| compound | space group | system | method | result | experiment |
|---|---|---|---|---|---|
| IrMoPtW | Pmm2 | keeping the WMoIrCu lattice | PBEsol | DOS within ~0.2 eV of EF 0.474 states/eV per atom; average Fermi velocity 5.596 10⁵ m/s; Drude plasma energy ħω_p averaged over directions 5.691 eV; directionally averaged resistivity–mean free path product 9.591 10⁻¹⁶ Ω m² | - |
| AlCoIrTi | P4mm | - | LDA (VWN) | DOS within ~0.2 eV of EF 0.875 states/eV per atom; average Fermi velocity 2.385 10⁵ m/s; largest on-site spin moment 0.000 μ_B | - |
| TaHfC2 | P4/mmm | - | PBEsol | DOS within ~0.2 eV of EF 0.268 states/eV per atom; average Fermi velocity 7.915 10⁵ m/s; VRH shear modulus G 222.7 GPa; Young's modulus (Voigt–Reuss–Hill average) 535.9 GPa; elastic stiffness constant C11 578.6 GPa; elastic stiffness constant C12 200.9 GPa | TaHfC2 (alloy, Fm-3m): Young's modulus = 549 GPa (95.7% dense) |
| NaCl-type AsSc | - | biaxially strained by -1% in the (001) plane | PBEsol | DOS within ~0.2 eV of EF 0.138 states/eV per atom; Drude plasma energy ħω_p averaged over directions 3.220 eV; Drude plasma frequency for light polarized in the basal plane 3.234 eV; bare c-axis plasma frequency ωp,c 3.191 eV; directionally averaged resistivity–mean free path product 35.72 10⁻¹⁶ Ω m²; resistivity–mean free path product in the basal plane 35.43 10⁻¹⁶ Ω m² | - |
| CuO2Zn | I-42d | - | r2SCAN | DOS within ~0.2 eV of EF 0.479 states/eV per atom; spin polarization around the Fermi energy -93.11 %; largest on-site spin moment 0.607 μ_B | - |
| CHfSiZr | P4/mmm | - | LDA (VWN) | DOS within ~0.2 eV of EF 0.191 states/eV per atom; average Fermi velocity 4.217 10⁵ m/s | - |
| CuIrW2 | Pmm2 | keeping the W2IrPt lattice | r2SCAN | DOS within ~0.2 eV of EF 0.631 states/eV per atom; average Fermi velocity 4.107 10⁵ m/s; Drude plasma energy ħω_p averaged over directions 4.849 eV; directionally averaged resistivity–mean free path product 10.37 10⁻¹⁶ Ω m² | - |
| L10 AlTi | - | - | PBE | DOS within ~0.2 eV of EF 0.895 states/eV per atom; average Fermi velocity 3.704 10⁵ m/s; Drude plasma energy ħω_p averaged over directions 4.896 eV; Drude plasma frequency for light polarized in the basal plane 5.059 eV; bare c-axis plasma frequency ωp,c 4.551 eV; directionally averaged resistivity–mean free path product 8.769 10⁻¹⁶ Ω m² | - |
| HfN4RuTi2 | P4mm | - | r2SCAN+SOC | DOS within ~0.2 eV of EF 0.494 states/eV per atom | - |
| AgAlCuNb | P4mm | - | PBE | DOS within ~0.2 eV of EF 0.313 states/eV per atom; average Fermi velocity 6.197 10⁵ m/s | - |
| rock-salt CNb | Fm-3m | biaxially strained by +1.6% in the (001) plane | PBEsol | DOS within ~0.2 eV of EF 0.374 states/eV per atom; average Fermi velocity 7.978 10⁵ m/s; Drude plasma energy ħω_p averaged over directions 7.433 eV; Drude plasma frequency for light polarized in the basal plane 7.404 eV; bare c-axis plasma frequency ωp,c 7.490 eV; directionally averaged resistivity–mean free path product 7.212 10⁻¹⁶ Ω m² | - |
| Heusler GeLiPd2 | - | under uniaxial strain of -2% in the [001] direction | r2SCAN | DOS within ~0.2 eV of EF 0.422 states/eV per atom; average Fermi velocity 7.494 10⁵ m/s; Drude plasma energy ħω_p averaged over directions 7.273 eV; Drude plasma frequency for light polarized in the basal plane 7.496 eV; bare c-axis plasma frequency ωp,c 6.804 eV; directionally averaged resistivity–mean free path product 7.840 10⁻¹⁶ Ω m² | - |
| NaCl-type InTe | - | at 4 gigapascals | PW91 | DOS within ~0.2 eV of EF 0.442 states/eV per atom; average Fermi velocity 10.38 10⁵ m/s | - |
| AgAl3 | I4/mmm | - | LDA | DOS within ~0.2 eV of EF 0.323 states/eV per atom; average Fermi velocity 13.44 10⁵ m/s | - |
| CaAl2Ga2 | P-3m1 | - | PBEsol | DOS within ~0.2 eV of EF 0.464 states/eV per atom; Drude plasma energy ħω_p averaged over directions 5.082 eV; Drude plasma frequency for light polarized in the basal plane 5.548 eV; bare c-axis plasma frequency ωp,c 3.988 eV; directionally averaged resistivity–mean free path product 13.70 10⁻¹⁶ Ω m²; resistivity–mean free path product in the basal plane 11.57 10⁻¹⁶ Ω m² | - |
| CuIrTa2 | I4/mmm | - | PBEsol | DOS within ~0.2 eV of EF 0.745 states/eV per atom; average Fermi velocity 4.494 10⁵ m/s; VRH shear modulus G 74.96 GPa; Young's modulus (Voigt–Reuss–Hill average) 204.1 GPa; elastic stiffness constant C11 280.0 GPa; elastic stiffness constant C12 237.9 GPa | - |
| Pt | Fm-3m | -2.4% uniaxial strain along [110] | PW91 | DOS within ~0.2 eV of EF 1.863 states/eV per atom; average Fermi velocity 4.051 10⁵ m/s; ΔE vs. the undeformed cell 5.155 meV atom⁻¹; uniaxial stress (tension positive) -5.305 GPa | - |
| B2 CoAl | Pm-3m | - | PBEsol | DOS within ~0.2 eV of EF 0.402 states/eV per atom; Drude plasma energy ħω_p averaged over directions 4.037 eV; directionally averaged resistivity–mean free path product 16.84 10⁻¹⁶ Ω m² | - |
| hcp Zn | P63/mmc | at 10 GPa | r2SCAN | DOS within ~0.2 eV of EF 0.197 states/eV per atom; average Fermi velocity 11.76 10⁵ m/s; Drude plasma energy ħω_p averaged over directions 8.195 eV; Drude plasma frequency for light polarized in the basal plane 7.398 eV; bare c-axis plasma frequency ωp,c 9.593 eV; directionally averaged resistivity–mean free path product 10.26 10⁻¹⁶ Ω m² | Zn (P63/mmc) at ambient pressure: plasma energy = 10 eV |
| fluorite-type Al2Au | - | biaxially strained by +0.8% in the (110) plane | WC | DOS within ~0.2 eV of EF 0.306 states/eV per atom; average Fermi velocity 10.77 10⁵ m/s | - |
| CN2Nb2Ti | P-6m2 | - | PBEsol | DOS within ~0.2 eV of EF 0.674 states/eV per atom; VRH shear modulus G 167.9 GPa; Young's modulus (Voigt–Reuss–Hill average) 424.0 GPa; elastic stiffness constant C11 534.4 GPa; elastic stiffness constant C12 190.8 GPa; elastic stiffness constant C13 114.7 GPa | - |
| CdSiSr | P-6m2 | - | PBEsol | DOS within ~0.2 eV of EF 0.427 states/eV per atom; average Fermi velocity 4.334 10⁵ m/s; VRH shear modulus G 30.10 GPa; Young's modulus (Voigt–Reuss–Hill average) 74.61 GPa; elastic stiffness constant C11 113.1 GPa; elastic stiffness constant C12 39.19 GPa | - |
| CMo2N2Nb | P3m1 | keeping the Ta2NbCN2 lattice | optB86b-vdW | DOS within ~0.2 eV of EF 0.346 states/eV per atom | - |
| NiAs-type IrSn | - | biaxially strained by +0.8% in the (0001) plane | PBE | DOS within ~0.2 eV of EF 0.429 states/eV per atom; average Fermi velocity 7.350 10⁵ m/s; ΔE vs. the undeformed cell 1.655 meV atom⁻¹; mean in-plane stress σ∥ (positive = tensile) 1.796 GPa | - |